{"compound": "PtBa2O4", "space_group": "Cmmm, no. 65", "method": "SevenNet-l3i5 (machine-learned potential)", "remark": "without LO-TO splitting", "highest Γ-point phonon frequency [cm^-1]": 474}
{"compound": "Cr4NbTi", "space_group": "F-43m, no. 216", "method": "DFT-PBEsol", "remark": "without LO-TO splitting", "highest Γ-point phonon frequency [cm^-1]": 426}
{"compound": "AlInLi2Se4", "space_group": "I-4, no. 82", "method": "DFT-r2SCAN", "remark": "without LO-TO splitting", "highest Γ-point phonon frequency [cm^-1]": 362}
{"compound": "Sc2SSe2", "space_group": "Immm", "method": "DFT (LDA)", "remark": "without LO-TO splitting", "highest Γ-point phonon frequency [cm^-1]": 302}
{"compound": "Pt8Co", "space_group": "I4/mmm, no. 139", "system": "biaxially strained by +1.5% in the (001) plane", "method": "MEAM (force field)", "remark": "without LO-TO splitting", "highest Γ-point phonon frequency [cm^-1]": 178}
{"compound": "lonsdaleite elemental silicon", "system": "biaxially strained by -1% in the (11-20) plane", "method": "SCC-DFTB (tight binding)", "remark": "without LO-TO splitting", "highest Γ-point phonon frequency [cm^-1]": 512, "expt.": "unstrained Si (4-layer polytype, P63/mmc): highest zone-centre phonon 516 cm⁻¹ (powder, Raman at room temperature)"}
{"compound": "TiSiC2", "space_group": "P-4m2", "system": "+2% uniaxial strain along [001], other dimensions held", "method": "DFT-r2SCAN", "remark": "without LO-TO splitting", "highest Γ-point phonon frequency [cm^-1]": 812}
{"compound": "rock-salt MgSe", "space_group": "Fm-3m", "system": "at 4.5 GPa", "method": "DFT-PBEsol", "remark": "without LO-TO splitting", "highest Γ-point phonon frequency [cm^-1]": 225}
{"compound": "Mo2WTa", "space_group": "Cmmm, no. 65", "method": "PET-OMat-S (machine-learned potential)", "remark": "without LO-TO splitting", "highest Γ-point phonon frequency [cm^-1]": 232}
{"compound": "Mg2CaSb2", "space_group": "P-3m1, no. 164", "system": "at 8 GPa", "method": "DFT-PBEsol", "remark": "without LO-TO splitting", "highest Γ-point phonon frequency [cm^-1]": 285}
{"compound": "Ta5Cr", "space_group": "P4/mmm", "method": "DFT-PBEsol", "remark": "without LO-TO splitting", "highest Γ-point phonon frequency [cm^-1]": 228}
{"compound": "AuPdSn", "space_group": "F-43m", "method": "N12", "remark": "without LO-TO splitting", "highest Γ-point phonon frequency [cm^-1]": 158}
{"compound": "Mg3PCl3", "space_group": "Pm-3m, no. 221", "method": "DFT-r2SCAN", "remark": "without LO-TO splitting", "highest Γ-point phonon frequency [cm^-1]": 337}
{"compound": "Sr2AuAs", "space_group": "Fm-3m", "method": "DFT-PBEsol", "remark": "without LO-TO splitting", "highest Γ-point phonon frequency [cm^-1]": 128}
{"compound": "Al2NP", "space_group": "Pmc21, no. 26", "system": "biaxially strained by -1% in the (010) plane", "method": "DFT-PBEsol", "remark": "without LO-TO splitting", "highest Γ-point phonon frequency [cm^-1]": 676}
{"compound": "Sn2NbBa3O9", "space_group": "P-3m1, no. 164", "method": "MACE-MPA-0 (machine-learned potential)", "remark": "without LO-TO splitting", "highest Γ-point phonon frequency [cm^-1]": 562}